Computed values

According to LDA, Mg₂S₃SeZn₂ [Pm, monoclinic] has a calculated direct band gap of 1.957 eV.

At the PBEsol level, Al₂B₂O₇Pb [R32, rhombohedral] shows a calculated direct band gap of 4.615 eV.

At the HSE06@PBE level, CdGe2I6 [P-3m1] shows a calculated direct band gap of 2.741 eV.

At the HSE06@PBE level, α-CsI₃Sn shows a calculated direct band gap of 0.955 eV.

According to PBEsol, berlinite (AlPO4) [P3221] (-1.5% uniaxial strain along [11-20]) has a calculated direct band gap of 5.759 eV.

According to HSE06, ordered Cd₀.₅Zn₀.₅O [P4̄m2, tetragonal] (-2.4% equibiaxial strain in (001)) has a calculated direct band gap of 1.406 eV.

At the HSE06 level, LaAs [F-43m] shows a calculated direct band gap of 2.033 eV.

According to mBJ, Ga₂N₇Sc₃Y₂ [Imm2, orthorhombic] has a calculated direct band gap of 1.831 eV.

According to PBE, InO₇ScSi₂ [C2, monoclinic] has a calculated direct band gap of 3.716 eV.

According to r2SCAN0, K2CdZnP2 [P-6m2] has a calculated direct band gap of 1.975 eV.

According to MS2, O₃PbSn₂ [P2₁/m, monoclinic] (remark: doubtful: the gap is so narrow that the bands may be crossed or inverted) has a calculated direct band gap of 1.480 eV.

According to PBEsol, LaBiAl2O6 [P42/mcm] (-3% biaxial strain in the (001) plane, other dimensions held) has a calculated direct band gap of 3.011 eV.

At the HSE06 level, 2H-Te₂W [P6₃/mmc, hexagonal] shows a calculated direct band gap of 1.503 eV.

At the HSE06@PBE level, ordered Ga₁.₅In₀.₅O₃ [Cm, monoclinic] shows a calculated direct band gap of 3.340 eV. Experimentally, Ga1.5In0.5O3 (alloy, monoclinic beta-Ga2O3 type (dominant), C2/m) has a band gap of 4.55 eV (film).

According to r²SCAN, O₃PbZr [Pnma, orthorhombic] has a calculated direct band gap of 3.133 eV.

According to GLLB-SC, BiRh₂SbZr₂ [R3m, rhombohedral] (+1.5% uniaxial strain parallel to [0001]) has a calculated direct band gap of 1.794 eV.